DFT results

Calculations on rutile-type cobalt fluoride with PBEsol yield an E_f of -1.65 eV per atom. As measured, it has a formation enthalpy of -157 kcal/mol (298 K).
With PET-OMat-S (machine-learned potential), we obtain for HfTi6In in P-6m2 an E_f of -0.01 eV per atom.
Calculations on zincblende cobalt mononitride with RPA@r2SCAN yield an E_f of 0.35 eV per atom.
Calculations on Co4PtNi in P6/mmm with r2SCAN-L (remark: doubtful: it includes the strain energy of another functional's geometry) yield an E_f of 0.02 eV per atom.
Calculations on BaLaCuSe3 in P21/m with HSE06 yield an E_f of -1.85 eV per atom.
Calculations on NbIrSi in Pnma with PBEsol yield an E_f of -0.91 eV per atom.
Calculations on ordered Ba0.5Ca0.5Ag2 in Pmma (2/2 superlattice) with PBEsol yield an E_f of -0.21 eV per atom.
Calculations on half-Heusler YbPdSb with LAK yield an E_f of -0.95 eV per atom.
Calculations on Y2Co3RuSi4 in P-4m2 with r2SCAN (remark: doubtful) yield an E_f of -0.82 eV per atom.
With SOGGA, we obtain for HfRhPdAg in Pmmm an E_f of -0.63 eV per atom.
With PBEsol, we obtain for HfNi4Ag in F-43m an E_f of -0.37 eV per atom.
Calculations on Nb2Co2Ga in P4/mbm with PBEsol yield an E_f of -0.27 eV per atom.
Calculations on SrNiRuGe2 in I-4m2 with TM (remark: doubtful: it includes the strain energy of another functional's geometry) yield an E_f of -0.51 eV per atom.
With PBEsol, we obtain for Ni2B (dinickel boride) in P63/mmc an E_f of -0.14 eV per atom. In the lab, Ni2B (tetragonal, I4/mcm) shows a formation enthalpy of -63.8 kJ/mol (298 K).
With SevenNet-l3i5 (machine-learned potential), we obtain for ordered ScHf2As0.5P0.5 in C2/m (2/2 superlattice) an E_f of -0.73 eV per atom.
With TM, we obtain for MoCr5AlGa in P-4m2 (2 + 2 superlattice) an E_f of -0.04 eV per atom.
Calculations on YLuLa6O2 in P4/mmm (1/1 superlattice) with r2SCAN yield an E_f of -1.23 eV per atom.
With RPA@r2SCAN, we obtain for O1-lithium titanium disulfide an E_f of -1.67 eV per atom.
With r2SCAN+SOC, we obtain for L12 TiPd3 in Pm-3m (remark: doubtful: it includes the strain energy of another functional's geometry) an E_f of -0.66 eV per atom. In the lab, TiPd3 (P63/mmc) shows a formation enthalpy of -260 kJ/mol, or -0.674 eV per atom.
With PBEsol, we obtain for Zr8Rh2CuAg in Pmma (2/2 superlattice) an E_f of -0.35 eV per atom.
With SCAN, we obtain for Ti4Co in I4/m (remark: doubtful: it includes the strain energy of another functional's geometry) an E_f of -0.14 eV per atom.
With MACE-MPA-0 (machine-learned potential), we obtain for Li2AgAuP4 in P1 (1/1 superlattice) an E_f of -0.28 eV per atom.
With PBEsol, we obtain for InAlPSb in P-4m2 an E_f of -0.17 eV per atom.
With PBEsol, we obtain for La2Ni4InPb in P2/m (2/2 superlattice) an E_f of -0.40 eV per atom.
Calculations on Zr4MnFeZn2 in Pmma (2/2 superlattice) with SevenNet-l3i5 (machine-learned potential) yield an E_f of -0.27 eV per atom.
With PBEsol, we obtain for MoAs2 in C2/m an E_f of -0.31 eV per atom.
With OFR2, we obtain for CsKRbAu3As2 in R3m (1/1 superlattice) (remark: doubtful: it includes the strain energy of another functional's geometry) an E_f of -0.52 eV per atom.
With PET-OMat-S (machine-learned potential), we obtain for ordered CsCdP0.5Sb0.5 in P4mm an E_f of -0.35 eV per atom.
With LDA, we obtain for SnPbSb2O4Cl2 in Amm2 (remark: doubtful: it includes the strain energy of another functional's geometry) an E_f of -1.52 eV per atom.
With HSE06, we obtain for Cs2AgCuTe2 in P-6m2 an E_f of -0.75 eV per atom.
With PBEsol, we obtain for TiCo2Rh in P4/mmm an E_f of -0.40 eV per atom.
With AM05, we obtain for ordered GaP0.5As0.5 in Cm an E_f of -0.35 eV per atom.